DFT results

When tetragonal AgLaNb₂O₇ (space group I4̄m2) (at 2.5 GPa) is calculated with DFT (PBEsol), the atomic volume is 14.1 Å³ per atom. Experimentally, AgLaNb2O7 (I41/acd) at ambient pressure has a volume of 14.63 Å³/atom (diffraction). We ran r²SCAN+D3(BJ) on TaTi2SnSe8 (space group P2/m) (at 2 GPa) and found that its atomic volume is 22.3 Å³ per atom. When trigonal TaSi₂C₃ (space group P3m1) (-0.8% biaxial strain in the (0001) plane) is calculated with PET-MAD-S 1.6 (machine-learned potential), the atomic volume is 11.5 Å³ per atom. We ran PBE0@PBE on CuPt-ordered Ga₂PAs and found that its calculated band gap E_g is 2.51 eV. Experiment gives Ga2PAs (alloy, F-43m) a band gap of 2.0 eV (300 K).